Calculated properties

Task: estimate the rev-vdW-DF2 result for HfTaC₂ [R-3m] (-1% biaxial strain in the (10-10) plane).
Answer: calculated bandgap energy 0.0 eV

Task: estimate the TPSSh result for SnSc₂Se₄ [R-3m].
Answer: calculated bandgap energy 1.2 eV

Q: What does SCAN0 give for GeCO₄ [I-4]?
A: The calculated bandgap energy is 8.0 eV.

Q: What does WC give for CdZrF6 [P-31c]?
A: The calculated bandgap energy is 6.0 eV.

Task: estimate the HISS+SOC result for LuCuO2 [R-3m].
Answer: calculated bandgap energy 4.6 eV

Task: estimate the DD-PBE0 result for C20H17N3O3 [P1] (at 1 GPa).
Answer: calculated bandgap energy 5.3 eV

Task: estimate the HSE06@PBE result for CsIO₃ [R3m].
Answer: calculated bandgap energy 4.2 eV
As measured, it has a band gap of 4.2 eV (powder).

Task: estimate the optPBE-vdW result for CoCuP [F-43m] (on the lattice of CoCuAs).
Answer: calculated bandgap energy 0.0 eV

Task: estimate the DFT-HSE06 result for NbIr₂ [Fd-3m].
Answer: calculated bandgap energy 0.0 eV

Q: What does DFT-HSE06 give for TiNb₅B₃ [R3]?
A: The calculated bandgap energy is 0.0 eV.

Task: estimate the DFT-HSE06 result for TiOsFeAl [F-43m] (+3.6% biaxial strain in the (001) plane, other dimensions held).
Answer: calculated bandgap energy 0.0 eV

Q: What does DFT-PBEsol give for Ba₂CuPd₃Zn₄ [C222] (+1% uniaxial strain along [100])?
A: The calculated bandgap energy is 0.0 eV.